Calculated properties

Compound, Space group, Case, Theory, Volume [Å³ per atom], expt.
TiAuAl, P63/mmc, -, DFT-r2SCAN, 16, -
Pd₇Ge, Fm3̄m, -, DFT-r2SCAN, 15, -
Ca16GeV15O48, P-1, -, r²SCAN+U, 11, -
LiBiS₂, R3̄m, no spin, DFT-r2SCAN, 22, -
Ba₂₄NiV₇O₄₀, I4̄m2, -, r²SCAN+U, 17, -
Ag3Mn(IO3)6, P-1, -, DFT-r2SCAN, 15, "volume 14.88 Å³/atom (293 K, diffraction)"
Cr3GeN, P-421m, -, DFT-r2SCAN, 13, volume 11.59 Å³/atom (diffraction)
Zr₂V₃Ru, P6₃/mmc, -, DFT-r2SCAN, 16, -